[PBEsol] Mn3FeNi4 [P4/mmm, No. 123], -1% isotropic strain within the (001) plane: volume = 11.5 Å³/atom
[GFN1-xTB (tight binding)] GaAlP2 [P-4m2, No. 115], +1.5% strain applied along the [100] axis: volume = 22.1 Å³/atom
[PET-OMat-S (machine-learned potential)] IrRhCo2 [Cm, No. 8]: volume = 12.6 Å³/atom
[PET-OMat-S (machine-learned potential)] ZrO2 [Pbca]: volume = 13.6 Å³/atom; vs experiment: ZrO2 (P21/c): volume 11.70 Å³/atom (diffraction)
[PET-OMat-S (machine-learned potential)] Li4InVO6 [Cm], +1% biaxial strain in the (001) plane: volume = 12.2 Å³/atom
[PBEsol] NbC [P-6m2, No. 187]: volume = 11.3 Å³/atom; vs experiment: NbC (Fm-3m): volume 11.16 Å³/atom (diffraction)
[r2SCAN] Zn5Se4Te [I-4m2, No. 119]: volume = 23.8 Å³/atom
[rev-vdW-DF2] Pt2Ga [P-62m, No. 189]: volume = 15.2 Å³/atom; vs experiment: Pt2Ga (Pmma): volume 14.74 Å³/atom (diffraction)
[PBE] Pt3Zn3SnSb [Pmm2, No. 25], +0.75% isotropic strain within the (100) plane: volume = 17.5 Å³/atom
[r2SCAN] Ba2PdO3 [Immm, No. 71], +3% isotropic strain within the (001) plane: volume = 18.3 Å³/atom; vs experiment: unstrained Ba2PdO3 (Immm): volume 17.39 Å³/atom (diffraction)
[PBEsol] rhombohedral LaNiO3: volume = 10.9 Å³/atom; vs experiment: volume 11.30 Å³/atom (diffraction)
[EAM (force field)] Pt [Fm-3m]: volume = 15.1 Å³/atom; vs experiment: volume 15.09 Å³/atom (diffraction)
[PBEsol] Ni3Pd3Sn2 [Pmm2]: volume = 14.2 Å³/atom
[PBEsol] MgCdZnO3 [P3m1, No. 156]: volume = 13.2 Å³/atom
[SevenNet-l3i5 (machine-learned potential)] Cs2IrCl6 [Fm-3m, No. 225]: volume = 32.3 Å³/atom
[PET-OMat-S (machine-learned potential)] Ti4MoN5 [R-3m]: volume = 9.7 Å³/atom
[PBE] V2MnB2 [Pnnm]: volume = 9.4 Å³/atom
[PBE] HfTiO4 [Pmmm, No. 47]: volume = 11.7 Å³/atom
[PBEsol] GdB6 [Pm-3m, No. 221], at 2.5 GPa: volume = 9.6 Å³/atom; vs experiment: GdB6 (Pm-3m) at ambient pressure: volume 9.93 Å³/atom (diffraction)
[PBEsol] TiCoNiSi6 [P3m1, No. 156], +1% strain applied along the [1-100] axis: volume = 13.9 Å³/atom
[r2SCAN] Co7Ni [Pmm2], -0.75% biaxial strain in the (001) plane: volume = 10.5 Å³/atom
[PBEsol] Hf3ZrC4 [Cmmm, No. 65], +3% strain applied along the [100] axis: volume = 12.6 Å³/atom
[PET-OMat-S (machine-learned potential)] LaLuO3 [P3m1, No. 156]: volume = 14.7 Å³/atom
[PBE] CuPt2FeO4 [C2/m, No. 12]: volume = 11.2 Å³/atom